Compound  Symmetry  Case  Functional  Remark  Computed Eg (direct) [eV]  observed
Ga2AlN3  P3m1, no. 156  P3m1-type order, 17% pairs of dissimilar atoms  HSEsol  -  3.658  Ga2AlN3 (alloy, P63mc): band gap 4.09 eV (film, photoluminescence peak)
InY2AlN4  P-4m2, no. 115  +1% strain along the [100] axis, no transverse cell relaxation  HSE06@PBE  -  1.780  -
BaSrHf2O6  P4/mmm, no. 123  shear strain of +4.5% between the [110] and [001] directions  RPBE  -  3.708  -
BaSeO  Cc, no. 9  -  HSE06@PBE  -  2.711  -
ordered Ge0.5Si0.5O2  P63, no. 173  P = 9 GPa  GW (G₀W₀@PBE)  -  7.679  -
Cd3HgS4  P-43m  -  DFT-LDA  -  0.458  -
4H-SnSe2  -  under biaxial strain of -4.5% in the (0001) plane  HSE06 hybrid DFT  -  1.085  unstrained SnSe2 (CdI2 type (C6), P-3m1): smallest direct gap 1.62 eV (direct transition, optical absorption)
AlBAs2  P3m1, no. 156  -  r2SCAN meta-GGA  -  0.547  -
B-Nb2O5  -  -  HSE06@PBE  -  4.634  Nb2O5 (orthorhombic T-phase, Pbam): band gap 3.42 eV (powder, UV-vis spectroscopy)
Pb3CdSe4  C2/m, no. 12  under biaxial strain of +1.5% in the (100) plane  DFT (PBE)  -  0.887  -
Ga2Al2SbAs3  P-4m2, no. 115  -  DFT (PBE)  -  0.562  -
CdI2-type HfSe2  -  under biaxial strain of +1.5% in the (0001) plane  LAK  -  1.723  unstrained HfSe2 (1T, P-3m1): smallest direct gap 2.02 eV (reflectivity)
KMgSb  P4/nmm, no. 129  (001)-plane biaxial strain: -3%, cell clamped out of plane  DFT (PBE)  -  1.394  -
ScGe2SbTe5  P3m1, no. 156  under biaxial strain of -0.5% in the (0001) plane  DFT (PBE)  -  0.425  -
Zn3As2  P42/nmc, no. 137  at the lattice parameters of Zn3P2  r2SCAN meta-GGA  -  0.291  unstrained Zn3As2 (I41/acd): band gap 1.0 eV
α-B  R-3m, no. 166  under biaxial strain of -0.8% in the (10-10) plane  GW (G₀W₀@PBE)  -  2.241  B (amorphous): smallest direct gap 1.38 eV (film, from spectral dependence of imaginary permittivity, optical constants)
rock-salt PbTe  Fm-3m  -  GW (G₀W₀@PBE)  -  1.156  smallest direct gap 0.32 eV (rocksalt, 300 K, direct)
InAlAsSb  Pm, no. 6  [100] axis strained uniaxially by +0.75%  B3PW91  doubtful: the run may have ended in a false, metastable or unconverged electronic or spin state  0.252  -
ordered Mg0.5Zn0.5O  P-4m2, no. 115  under biaxial strain of -1.2% in the (100) plane  GW (G₀W₀@PBE)  -  3.613  Mg0.5Zn0.5O (alloy, P63mc): band gap 4.5 eV (film)
Sr2SnS4  Ama2, no. 40  [100] axis strained uniaxially by -1%  r2SCAN meta-GGA  -  3.070  -
Rb2O6BrCl  Cm, no. 8  at the lattice parameters of Cs2O6BrCl  r2SCAN meta-GGA  -  4.603  -
HP3-SiS2  -  at the lattice parameters of GeS2  HSE06 hybrid DFT  -  4.117  -
ordered HfS1.75Se0.25  R3m, no. 160  -  HSE03  -  1.099  -
PbCaHf2O6  P4/mmm, no. 123  P = 3 GPa  GW (G₀W₀@PBE)  -  4.035  -
SnGe5Se6  Pm, no. 6  under biaxial strain of +1% in the (001) plane  DFT (PBE)  -  0.161  -
LaBiAl2O6  R32, no. 155  -  DFT (PBEsol)  -  2.749  -
AgLiNb2O6  R3  on the lattice of NaLiNb2O6  DFT (PBE)  -  2.301  -
ordered W0.25Mo0.75Te2  P-6m2, no. 187  -  DFT (PBE)  -  0.943  -
zinc-blende CdTe  -  +3.6% strain along the [001] axis, no transverse cell relaxation  DFT (PBEsol)  -  0.527  unstrained CdTe (F-43m): band gap 1.45 eV (298 K)
spinel MgIn2O4  Fd-3m  at 1.5 GPa  DFT-LDA  -  1.919  -
TiSiO4  P-6m2, no. 187  -  revPBE  -  3.911  -
ordered Si0.5Ge0.5  P3m1, no. 156  -  HSE06 hybrid DFT  -  0.993  -